First-principles data

DFT (r2SCAN) run on monoclinic Hg2PCl2 (C2/m, No. 12) finished: V/N = 24 Å^3/atom
optB88-vdW run on Ba2Zn2OSe2F2 (I4/mmm) finished: V/N = 19 Å^3/atom
DFT (r2SCAN) run on tetragonal CuO (P4_2/mmc, No. 131) finished: V/N = 11 Å^3/atom; vs observed: CuO (C2/c): volume = 10.13 Å³/atom (diffraction)
PBEsol+D3(BJ) run on LiSnAs (P63mc) finished: V/N = 20 Å^3/atom
optB88-vdW run on hexagonal NaGeSb (P6_3mc, No. 186), ε_biax = -1% in the (0001) plane finished: V/N = 28 Å^3/atom
DFT-LDA run on cubic RuTaSb (F-43m, No. 216), +2.4% strain applied along the [001] axis finished: V/N = 19 Å^3/atom
hybrid DFT (HSE06) run on CuHg2BSe2S2 (Pmn21) finished: V/N = 21 Å^3/atom
r2SCAN+rVV10 run on Cd3BeSe4 (R3m) finished: V/N = 25 Å^3/atom
hybrid DFT (HSE06) run on Ta8Cu (I4/mmm) finished: V/N = 18 Å^3/atom
hybrid DFT (HSE06) run on tetragonal Sn2AuCu2Ag (I4mm, No. 107) finished: V/N = 18 Å^3/atom
hybrid DFT (HSE06) run on tetragonal LaMg3 (I4/mmm, No. 139) finished: V/N = 27 Å^3/atom; vs observed: LaMg3 (Fm-3m): volume = 26.16 Å³/atom (diffraction)
GFN1-xTB (tight binding) run on trigonal ordered Ge0.125Si0.875 (P3m1, No. 156), ε_biax = -1% in the (10-10) plane finished: V/N = 22 Å^3/atom
AM05 run on monoclinic Pt3Ir6ZrHf2 (C2/m, No. 12) finished: V/N = 15 Å^3/atom
Tersoff (force field) run on ZnO (P3m1), -2.4% biaxial strain in the (0001) plane finished: V/N = 11 Å^3/atom; vs observed: unstrained ZnO (P63mc): volume = 11.90 Å³/atom (298 K, diffraction)
PET-MAD-S 1.6 (machine-learned potential) run on monoclinic AlAgSTe (Cc, No. 9) finished: V/N = 26 Å^3/atom
hybrid DFT (HSE06) run on orthorhombic ordered Ba0.5Sr0.25Ca0.25Te (Cmmm, No. 65) finished: V/N = 40 Å^3/atom